First-principles data

compound  space group  theory  volume per atom [Å^3/atom]  measured
TiF2  Fm-3m  hybrid DFT (HSE06)  11  volume = 11.42 Å³/atom (diffraction)
MnBePr2O6  R-3  DFT (r2SCAN)  10  -
Li4Mo3O8  R3m  DFT (PBE)  10  -
Hf3BN  Cmcm  DFT (r2SCAN)  14  -
CoLiF6  R-3  r2SCAN+U  11  -
MnNiS2  Cm  hybrid DFT (HSE06)  18  -
SbO2F  C2/m  r2SCAN+rVV10  13  -
Sn2Bi2Se2S3  Pnma  r2SCAN+rVV10  26  -
Ni2In-type NiFeGe  -  DFT (r2SCAN)  12  -
Sr2(CN2)Cl2  C2/m  DFT (r2SCAN)  21  volume = 20.98 Å³/atom (diffraction)
caesium hexafluorogermanate  P-3m1  hybrid DFT (HSE06)  19  Cs2GeF6 (Fm-3m): volume = 20.18 Å³/atom (diffraction)
Ba3AsI3  P2_13  r2SCAN+rVV10  39  -